Cd$_{2}$ZnSe$_{3}$ (I2$_{1}$2$_{1}$2$_{1}$, orthorhombic) was studied in DFT-PBEsol, where its alloy formation enthalpy from the P6222 parent compounds ZnSe and CdSe equals 10.44 meV/atom.

Co$_{4}$Mo (I4/m, tetragonal) was studied in MACE-MPA-0 (machine-learned potential) (remark: without LO-TO splitting), where its ω$_{max}$(Γ) equals 209 cm⁻¹.

SrCd$_{2}$S$_{3}$ (Immm, orthorhombic) was studied in PET-MAD-S 1.6 (machine-learned potential), where its G$_{Hill}$ equals 29.74 GPa, its Young's modulus (Voigt–Reuss–Hill average) equals 77.71 GPa, its ν$_{VRH}$ equals 0.306, its speed of sound (longitudinal, polycrystalline) equals 4.617 km/s, its isotropic aggregate V$_{S}$ equals 2.439 km/s and its Debye characteristic temperature from elastic data equals 287.0 K.

Within BEEF-vdW, Cu$_{2}$Ta$_{3}$ZrHf$_{2}$ (I4mm, tetragonal) is found to have a formation energy from the elements of 0.11 eV atom⁻¹.

manganese orthostannate (Cmmm, orthorhombic) was studied in DFT (r2SCAN), where its largest local magnetic moment (spin contribution) equals 4.403 μ_B.

Within DFT (r2SCAN), 2H-BaNiO3 (P63/mmc) (-3% uniaxial strain along [0001], other dimensions held) is found to have an elastic strain energy of 10.80 meV/atom and a σ$_{uniaxial}$ (tensile > 0) of -8.970 GPa.

calcium zinc oxysulfide (P6$_{3}$mc, hexagonal) (+0.75% uniaxial strain along [11-20]) was studied in DFT (r2SCAN), where its calculated E$_{g}$^dir equals 3.362 eV. As measured, unstrained CaZnOS (P63mc) has a band gap of 3.7 eV (experimental value quoted from Sambrook et al. 2007).

Within hybrid DFT (HSE06), AuNiCo$_{4}$ (P4/mmm, tetragonal) is found to have a total magnetic moment per atom of 1.46 Bohr magnetons per atom.